[r2SCAN+D3(BJ)-ATM] Ag3 As1 Ca3 P2 (P3): relative energy vs. the P-62m ordering with 67% heteroatomic pairs = 1.809 meV/atom
[MACE-MPA-0 (machine-learned potential)] As3 C2 Zr5 (R-3m): cell volume per atom = 17.2 Å3/atom
[PBEsol] Cd1 Mn2 O3 (C2/m), ferromagnetic (010) planes stacked antiferromagnetically: cell volume per atom = 11.4 Å3/atom
[PET-OMat-S (machine-learned potential)] Fe2 Mg1 O6 Sr3 (P4/mmm): K0 = 91 GPa
[r²SCAN] lutetium orthoaluminate (R32): formation enthalpy = -3.41 eV atom⁻¹
[RPBE] Fe1 Ni1 (R-3m): DOS within ~0.2 eV of EF = 0.865 states/eV per atom, Fermi-surface average of vF = 3.539 10⁵ m/s, spin polarisation near the Fermi level = -50.26 %, largest single-site spin moment (m_max) = 2.426 μB; vs experiment: Fe1 Ni1 (alloy, Fm-3m): ordered moment = 2.6 μB (for Fe, neutron diffuse scattering)
[PET-OMat-S (machine-learned potential)] hafnium titanate (Pc), ε_biax = -1% in the (001) plane: strain energy = 2.158 meV/atom, avg. in-plane stress (+ = tension) = -3.244 GPa
[PBE+D3(BJ)] As1 Na1 Pb1 (P4/nmm): formation enthalpy = -0.10 eV atom⁻¹
[GW (G0W0 from PBE)] orthorhombic perovskite rubidium niobate, uniaxially strained by -1.2% along [001]: computed min. direct gap = 4.185 eV
[PBE] Cd1 O2 Zn1 (Cm), (010) biaxial strain, ε∥ = +2%, ε⊥ = 0: average nearest-neighbor distance = 2.077 Å, shortest Zn–X distance (X in the first shell) = 1.997 Å, largest Zn–ligand distance in the first coordination shell = 2.077 Å
[PBE+D3(BJ)] InLiH2F2 (R3m): formation enthalpy = -1.22 eV atom⁻¹
[PBEsol] Bi1 Ca2 Cl1 (P3m1): computed bandgap energy = 0.94 eV
[r2SCAN+D3(BJ)-ATM] Al2 Nb1 O8 Ta1 (Cm): conduction-band effective mass = 1.52 mₑ
[LDA] Al1 Cu1 Tl1 (Fmmm): computed bandgap energy = 0.00 eV
[PBE] Cu1 O6 Sn5 (Cm): avg. NN distance at the Cu site (4 neighbors) = 1.968 Å
[MS2] orthorhombic barium metatitanate: cell volume per atom = 12.8 Å3/atom; vs experiment: volume = 12.85 Å³/atom (diffraction)
[GW (G0W0 from PBEsol)] Cd1 S1 Se1 Zn1 (P3m1), ε_biax = +2.4% in the (0001) plane: computed bandgap energy = 1.84 eV; vs experiment: Cd0.5Zn0.5S0.5Se0.5 (wurtzite, P63mc): band gap = 2.43 eV (film, 300 K, optical transmission)
[PBEsol] SiGe (P3m1), +1.6% biaxial strain in the (0001) plane (remark: without LO-TO splitting): maximum zone-center phonon frequency (no LO-TO splitting) = 467 cm-1; vs experiment: Si0.5Ge0.5 (diamond-type random alloy, Fd-3m): highest zone-centre phonon = 490 cm⁻¹ (film, 300 K, Raman scattering)
[HSE06@PBE] indium(II) telluride (P63/mmc), uniaxially strained by -0.8% along [11-20]: computed min. direct gap = 0.894 eV; vs experiment: InTe (P63/mmc): band gap = 1.8 eV (film, 2 layers, scanning tunnelling spectroscopy)
[PBE] WTeO6 (R-3), +1% biaxial strain in the (0001) plane: strain energy = 0.500 meV/atom, avg. in-plane stress (+ = tension) = 1.023 GPa
[PBEsol] Cr1 Mg1 O2 (P4/mmm) (remark: not the ground state): cell volume per atom = 10.0 Å3/atom
[PBEsol] Hg1 Mg2 Se1 Te2 (P3m1): a-axis lattice constant = 4.473 Å, c lattice constant = 10.83 Å, mass density = 5.160 g/cm3, average nearest-neighbor distance = 2.691 Å, shortest Hg–X distance (X in the first shell) = 2.784 Å, largest Hg–ligand distance in the first coordination shell = 2.807 Å
[r²SCAN] barium aluminum niobate (P4/mmm), pressure: 7.5 GPa: cell volume per atom = 12.4 Å3/atom
[r2SCAN+rVV10] Ga1 In1 S1 Se1 (R3m), uniaxially strained by -1.5% along [11-20]: computed bandgap energy = 1.40 eV
[PBE] Cu1 In1 Sn2 (Pmma): formation enthalpy = 0.10 eV atom⁻¹
[PBE] Au1 Sb1 Te2 (R3m), ε_biax = -0.5% in the (0001) plane: DOS within ~0.2 eV of EF = 0.601 states/eV per atom, Fermi-surface average of vF = 8.005 10⁵ m/s, avg. in-plane stress (+ = tension) = -0.174 GPa
[LDA] Ge1 Hf1 N8 Si4 (R3m): a-axis lattice constant = 5.656 Å, c lattice constant = 14.06 Å, mass density = 6.083 g/cm3, average nearest-neighbor distance = 1.852 Å, shortest Hf–X distance (X in the first shell) = 2.054 Å, largest Hf–ligand distance in the first coordination shell = 2.091 Å
[MACE-MPA-0 (machine-learned potential)] N2 O1 Ti2 (Cmc21): cell volume per atom = 16.9 Å3/atom
[PBEsol] zinc-blende FeN (F-43m): Debye temperature ΘD from the average sound velocity = 562.0 K
[PBE+U] K2Na4Mn3O6 (C2/c): a-axis lattice constant = 12.71 Å, length of lattice vector b = 13.12 Å, c lattice constant = 6.425 Å, interaxial angle β in the conventional cell = 118.5 degrees
[PBEsol] AlVN2H (P-6m2), +2% biaxial strain in the (0001) plane: net magnetization = 0.15 μ_B/atom
[B3LYP] zinc-blende indium monoantimonide, pressure: 4 GPa: computed bandgap energy = 0.84 eV; vs experiment: InSb (cubic, F-43m) at ambient pressure: band gap = 0.18 eV (300 K)